With r2SCAN, we obtain for Co2Cr3MoS8 (R-3m) a volume of 17.7 Å^3/atom.
With r2SCAN, we obtain for AgBi2S3Cl (P2_1/m) a volume of 23.6 Å^3/atom. In the lab, it shows a volume of 23.39 Å³/atom (diffraction).
Calculations on LiNbB4 (C2/m) with r2SCAN yield a volume of 9.0 Å^3/atom.
With r2SCAN, we obtain for Bi2ThSbO4F5 (P2_1/m) a volume of 15.3 Å^3/atom.